Calculated properties

compound	space group	system	functional	remark	result	observed
Na3Fr2I2Br3	C2/m	-	DFT (r2SCAN)	-	εs 7	-
CuTaTi	P4/nmm	lattice parameters set to TiWCu values	HISS+SOC	-	electronic DOS in a window of about ±0.2 eV centered on the Fermi energy 0.701 states/eV per atom	-
ilmenite-type zinc metatitanate	-	uniaxial strain ∥ [0001]: +1.5%	DFT (LDA)	-	strain energy 1.381 meV/atom; uniaxial stress (tension positive) 3.254 GPa	-
indium monosulfide	P-6m2	-	HSE06+D3(BJ)	-	calculated electronic band gap 1.7 eV	InS (Pnnm): band gap 1.9 eV (single crystal, 300 K, optical measurements)
BiY2Te	R-3m	-	SevenNet-l3i5 (machine-learned potential)	-	compression modulus 53 GPa	-
alpha-quartz SiO2	P3221	-	DFT (PBEsol)	without LO-TO splitting	highest-frequency Γ mode without LO–TO splitting 1140 1/cm	highest zone-centre phonon 1157 cm⁻¹ (1.5 K, infrared reflectivity fit)
Au3AgLi4Se4	C2/m	-	SevenNet-l3i5 (machine-learned potential)	without LO-TO splitting	highest-frequency Γ mode without LO–TO splitting 341 1/cm	-
Sc2As	P4/nmm	-	DFT (r2SCAN)	-	volume per atom 20 Å3/atom	-
Pd2ScZn2	C2/m	-	BEEF-vdW	without LO-TO splitting	highest-frequency Γ mode without LO–TO splitting 216 1/cm	-
Hf2TiSiO8	I-4m2	-	hybrid DFT (HSE06)	-	calculated electronic band gap 5.3 eV	-
Sc2CuO	R3m	-3% equibiaxial strain in (0001)	hybrid DFT (HSE06)	-	electronic DOS in a window of about ±0.2 eV centered on the Fermi energy 0.521 states/eV per atom; average Fermi velocity 2.965 10⁵ m/s; strain energy 19.71 meV/atom; average in-plane stress (tensile positive) -7.492 GPa	-
AlTlMn4	Cmmm	-	PET-OMat-S (machine-learned potential)	-	volume per atom 13 Å3/atom	-
SnTe2	Fdd2	on the lattice of GeTe2	DFT (r2SCAN)	-	average nearest-neighbor distance 2.793 Å; average distance from the Sn site to its 4 nearest neighbors 2.992 Å	-
KRbLiSb	F-43m	-	DFT (r2SCAN)	-	enthalpy of formation -0.3 eV/atom	-
AgPF4	P4/mmm	-	DD-RSH-CAM	-	calculated minimum direct band gap 4.853 eV	-
InScY2N4	R3m	-	DFT (PBEsol)	-	me* 0.36 m0	-